rhombohedral Ca3 O1 Sn1 in R-3m, No. 166, H at an interstitial site by r2SCAN, against HSE06's band edges -> defect donor level below the conduction band edge 1.01 eV, acceptor energy level E<sub>A</sub> measured from the top of the valence band 0.01 eV, deepest defect energy level (above the VBM or below the CBM, whichever is closer) 0.01 eV, H⁺ interstitial formation energy at the valence band edge 1.14 eV
tetragonal MgGeN<sub>2</sub> (magnesium germanium nitride) in I-42d, No. 122 by HSE06 -> calculated band gap 4.00 eV [experiment: MgGeN2 (Pna21): band gap 4.28 eV (film, optical transmittance)]
monoclinic La2 O10 Rb1 Ta1 Ti2 in P2<sub>1</sub>/c, No. 14 by a learned potential, on slabs that it relaxed and DFT didn't -> Wulff-averaged surface energy from slabs optimized by a machine learning interatomic potential without DFT relaxation 0.69 J m⁻², area fraction of the dominant facet family in the Wulff shape (MLIP-relaxed slabs, no DFT relaxation) 57 %, equilibrium morphology flatness from MLFF-optimised slabs without DFT re-optimisation 3.39, Wulff shape elongation (MLIP-relaxed slabs, no DFT relaxation) 1, Wulff shape sphericity (MLIP-relaxed slabs, no DFT relaxation) 0.73
YCo2Ga in Fm-3m by r²SCAN -> net spin moment 0.00 μB per atom
Ba2CaSi2O5Br4 in P4212 by r²SCAN -> net spin moment 0.00 μB per atom
orthorhombic Ir5 Si3 in Pbam, No. 55 by r²SCAN -> modulus of rigidity (G) 100 GPa, Young's modulus of elasticity 265 GPa
ZnSiN2 in P41212 by r²SCAN -> E<sub>f</sub> -0.92 eV/atom
(10-11)-oriented kappa-Zr<sub>9</sub>Mo<sub>4</sub>O<sub>3</sub> surface by r²SCAN -> specific surface energy 2.07 J m⁻²